Calculations on NbMo2Ru in Ama2, #40 with PET-OMAD-S (machine-learned potential) yield a bulk modulus of 239 GPa.

Calculations on wurtzite gallium monophosphide (biaxial ε∥ = -1.5%, (11-20) plane) with hybrid DFT (HSE06) yield a theoretical band gap of 1.9 eV. In experiments on GaP (P63mc), the band gap is 2.19 eV (nanostructure, film, 10 K, photoluminescence excitation).

Calculations on Hg4STe2Se in Cm, #8 with Stillinger-Weber (force field) yield a transverse speed of sound in a polycrystal of 1.375 km/s and an elastic Debye temperature of 148.4 K.

Calculations on stannous sulfide in P3m1, #156 (biaxial ε∥ = -0.75%, (0001) plane) with B3LYP yield a theoretical band gap of 1.2 eV. In experiments on unstrained SnS (orthorhombic, Pnma), the band gap is 1.09 eV (300 K, direct).